DFT results

At the SCAN0 level, Sn2Pb3Se2Te3 in R3m shows a computed electronic band gap of 1.23 eV. According to HISS, Ga3Al2BP6 in P3m1 has a computed electronic band gap of 1.99 eV. According to DFT-HSE06, ordered CdS0.5Te0.5 in Pmn21 (under 0.5 GPa) has a computed electronic band gap of 1.22 eV. According to OFR2, BaPdPbSi2 in I4mm (lattice fixed to that of BaPdGeSi2) has a computed electronic band gap of 0.00 eV. According to vdW-DF2, Lu6In2O in Fm-3m has a computed electronic band gap of 0.00 eV. According to AM05, rock salt tantalum(IV) carbide in Fm-3m (-0.5% (110) biaxial strain) has a computed electronic band gap of 0.00 eV. At the DFT-PBEsol level, ScNiAs in F-43m ((001) plane strained biaxially by -1.5%, remaining dimensions unchanged) shows a computed electronic band gap of 0.47 eV. At the DFT (LDA) level, CsK2Bi in Fm-3m shows a computed electronic band gap of 0.69 eV. At the LC-ωPBE level, Sr3V2O8 in R-3m (+3% biaxial strain in the (10-10) plane) shows a computed electronic band gap of 10.70 eV. Experimentally, unstrained Sr3V2O8 (R-3m) has a band gap of 3.45 eV (powder, 295 K, UV-visible diffuse reflectance). According to TASK, SrCaAuSb in F-43m (+1.5% uniaxial strain along [100], other dimensions held) has a computed electronic band gap of 1.19 eV. At the DFT-HSE06 level, Co4NiPtGa6 in I4/mmm (under 10 GPa) shows a computed electronic band gap of 0.00 eV. At the DFT-PBEsol level, TiTaRe2 in Pmmm shows a computed electronic band gap of 0.00 eV. According to DFT (LDA), Hf2MoRu in P4/mmm has a computed electronic band gap of 0.00 eV. According to DFT-r2SCAN, In2Ga3Sb2As3 in Imm2 has a computed electronic band gap of 0.00 eV. According to DFT-r2SCAN, thorium nitride bromide in P4/nmm (-1.5% (001) biaxial strain) has a computed electronic band gap of 2.91 eV. At the DD-RSH-CAM level, Na2BeGeSe3S in P1 shows a computed electronic band gap of 3.82 eV. According to DFT-r2SCAN, C49 hafnium disilicide in Cmcm (+0.5% (010) biaxial strain) has a computed electronic band gap of 0.00 eV. Measurements on unstrained HfSi2 (Cmcm) find a band gap of 0 eV (metallic, no gap). According to DFT-HSE06, FeNi3Al4 in P4/mmm (+1.2% (100) biaxial strain) has a computed electronic band gap of 0.00 eV. According to DFT-PBEsol, MgHgZn2Te4 in P3m1 (-2% (0001) biaxial strain) has a computed electronic band gap of 0.44 eV. According to r2SCAN+D3(BJ), wolframite-type scandium orthotantalate in P2/c (uniaxial strain ∥ [100]: +2%) has a computed electronic band gap of 4.66 eV. At the DFT-PBEsol level, LiRh6Si4 in P-6m2 shows a computed electronic band gap of 0.00 eV. At the r2SCAN+rVV10 level, Hg2Zn3S2Te3 in R3m (+0.5% (10-10) biaxial strain) shows a computed electronic band gap of 0.00 eV. At the DFT-r2SCAN level, ordered Hf0.2Zr0.8Se2 in P-3m1 shows a computed electronic band gap of 0.63 eV. At the DD-r2SCANH level, Sr4S2BrCl3 in Cm shows a computed electronic band gap of 6.27 eV. According to DFT-HSE06, Pt2NiAl3 in R3m ((11-20) plane strained biaxially by +1%, remaining dimensions unchanged) has a computed electronic band gap of 0.00 eV. According to DSH, 21R-SiC in R3m (+1.2% uniaxial strain along [1-100]) has a computed electronic band gap of 2.92 eV. In experiments on unstrained SiC (21R, R3m), the band gap is 2.86 eV (4.2 K, indirect, exciton gap (exciton binding energy not added)). At the DFT-r2SCAN level, W2Nb2CN3 in Amm2 (lattice fixed to that of Ta2Nb2CN3) shows a computed electronic band gap of 0.00 eV. At the GW (G₀W₀@PBE) level, LaInOTe2 in Aem2 shows a computed electronic band gap of 0.56 eV. According to mTASK, cesium hexabromohafnate in P-3m1 has a computed electronic band gap of 4.71 eV. At the TASK level, half-Heusler ScPtSb shows a computed electronic band gap of 0.86 eV. At the DFT-r2SCAN level, L12 LaSn3 in Pm-3m shows a computed electronic band gap of 0.00 eV. Measurements on LaSn3 (Pm-3m) find a band gap of 0 eV (a metal, no gap). According to HISS, Pb2BiSbSe5 in Cm has a computed electronic band gap of 1.18 eV.